{"compound": "LaV0.5Ti0.5O3", "space_group": "No. 62", "system": "disordered solid solution", "method": "r2SCAN+U", "volume [Å³/atom]": 12.4}
{"compound": "ScSnSe3", "space_group": "Cmc21", "method": "r2SCAN+rVV10", "volume [Å³/atom]": 25.9}
{"compound": "KHg2F6", "space_group": "No. 12", "method": "r2SCAN+rVV10", "volume [Å³/atom]": 18.8}
{"compound": "Cd0.943Ge0.057Te", "space_group": "No. 216", "system": "disordered solid solution", "method": "r2SCAN+rVV10", "volume [Å³/atom]": 34.8}
{"compound": "Mn0.5Pd0.5NiAs", "space_group": "P-62m", "system": "random alloy", "method": "r²SCAN", "volume [Å³/atom]": 13.7}
{"compound": "Sc2Te0.312S2.688", "space_group": "No. 70", "system": "disordered solid solution", "method": "r2SCAN+rVV10", "volume [Å³/atom]": 21.9}
{"compound": "Hf5C4N", "space_group": "Immm", "method": "r²SCAN", "volume [Å³/atom]": 12.3}
{"compound": "In3GaN4", "space_group": "No. 8", "method": "r²SCAN", "volume [Å³/atom]": 14.5}
{"compound": "Y2Mo4O15", "space_group": "No. 14", "method": "r²SCAN", "volume [Å³/atom]": 15.9, "experiment": "volume 15.79 Å³/atom (293 K, diffraction)"}
{"compound": "Pm3SmO6", "space_group": "No. 148", "method": "r²SCAN", "volume [Å³/atom]": 16.7}
{"compound": "CaVO3", "space_group": "P-1", "method": "r2SCAN+U", "volume [Å³/atom]": 10.8}
{"compound": "Ti3VC4", "space_group": "No. 65", "method": "r²SCAN", "volume [Å³/atom]": 9.8}
{"compound": "Tl2NiI4Br2", "space_group": "No. 12", "method": "r2SCAN+U+rVV10", "volume [Å³/atom]": 33.4}
{"compound": "Pt2TeSe3", "space_group": "C2/m", "method": "r2SCAN+rVV10", "volume [Å³/atom]": 24.2}
{"compound": "LaI2Br", "space_group": "No. 63", "method": "r2SCAN+rVV10", "volume [Å³/atom]": 37.0}
{"compound": "orthorhombic Sc2Mo3O12", "method": "r²SCAN", "volume [Å³/atom]": 18.2}
{"compound": "orthorhombic SrBi2Ta2O9", "space_group": "No. 36", "method": "r²SCAN", "volume [Å³/atom]": 13.8, "experiment": "volume 13.63 Å³/atom (diffraction)"}
{"compound": "In2Ta3Se6", "space_group": "P-6m2", "method": "r2SCAN+rVV10", "volume [Å³/atom]": 22.5}
{"compound": "CaCrAlO4", "space_group": "No. 62", "system": "disordered solid solution", "method": "r2SCAN+U", "volume [Å³/atom]": 9.8}
{"compound": "AsSbTe3", "space_group": "No. 166", "system": "disordered solid solution", "method": "r2SCAN+rVV10", "volume [Å³/atom]": 30.9}
{"compound": "ZnIn2F4", "space_group": "No. 11", "method": "r2SCAN+rVV10", "volume [Å³/atom]": 16.4}
{"compound": "Zn0.5Fe0.5Cr2O4", "space_group": "No. 227", "system": "disordered solid solution", "method": "r2SCAN+U", "volume [Å³/atom]": 10.4}
{"compound": "BaSrAu", "space_group": "No. 156", "method": "r2SCAN+rVV10", "volume [Å³/atom]": 44.9}
{"compound": "Lu2Ru0.75Ti1.25O7", "space_group": "No. 227", "system": "disordered solid solution", "method": "r²SCAN", "volume [Å³/atom]": 11.4}